- indium nitride (InN), +1.5% [1-100]/[0001] shear strain: vdW-DF3-opt1 (remark: without LO-TO splitting) top zone-centre optical mode 561 1/cm [expt.: InN (F-43m): highest zone-centre phonon 457 cm⁻¹ (film, Raman scattering)]
- InAl₅As₃P₃ (P3m1): PBEsol harmonic mean of the directional hole effective masses 0.280 m_0, G_H 39.38 GPa, polycrystalline Young's modulus (Hill) 100.7 GPa, elastic stiffness coefficient c11 135.7 GPa, elastic stiffness coefficient c12 49.23 GPa
- Ba₂SnS₄ (Ama2): PBEsol harmonic mean of the directional hole effective masses 0.760 m_0, G_H 15.04 GPa, polycrystalline Young's modulus (Hill) 38.91 GPa, highest Γ-point phonon frequency of the simulation cell 338.7 1/cm, Hill-averaged Poisson ratio 0.293, aggregate compressional wave velocity V_P 3.489 km s⁻¹
- AlSiCN (P3m1): PBEsol on HSE06 bands with spin–orbit coupling orientation-averaged electron mobility at 300 K 406.1 cm2/V·s, in-plane (basal) electron mobility at 300 K 371.5 cm2/V·s, c-axis component of the electron mobility tensor at 300 K 475.2 cm2/V·s, p-type carrier mobility at 300 K (orientational average) 80.77 cm2/V·s, hole mobility in the ab plane at 300 K 109.9 cm2/V·s
- CdAg (I4₁/amd), at the lattice parameters of AuAg: PBEsol phonon-induced electrical resistivity parallel to the basal plane at 300 K 2.886 uOhm cm, phonon-limited resistivity along the c axis at 300 K 3.188 uOhm cm, electron-phonon interaction constant lambda 0.222, electron mean free path λ (300 K) 29.42 nm [expt.: unstrained CdAg (Pm-3m): resistivity 6.6 μΩ cm (298 K)]
- Na2ScSbTe4 (P2/m): MS0 E_f -0.89 eV per atom
- AuAgCl₆ (R-3), (0001) in-plane biaxial strain of -0.5%: HSE06 calculated lowest direct band-gap energy E_dir 1.590 eV
- CoSnCl₄F₂ (P-1): PBEsol theoretical density 3.689 g cm⁻³, nearest-neighbor distance averaged over all atoms 2.194 Å, unit-cell edge length a 5.840 Å, unit cell dimension b 5.875 Å, lattice parameter c 6.126 Å, average distance between F and its 2 nearest neighbours 2.026 Å
- MnIr (Cmmm): PBEsol+SOC (remark: not the ground state) magnetic moment per atom 0.68 μ_B/atom
- CsGaTe₂ (C2/c): r2SCAN lowest optical phonon frequency at Γ (imaginary shown as negative) 16.38 1/cm, average electronic part of the relative permittivity 4.863, long-wavelength index of refraction (isotropic average) 2.205
- NaGaAs (C2/m): PBEsol lowest optical phonon frequency at Γ (imaginary shown as negative) 77.97 1/cm
- AgAl₂Te₃I (Cm): r2SCAN (remark: doubtful) electron band mass 0.40 m_0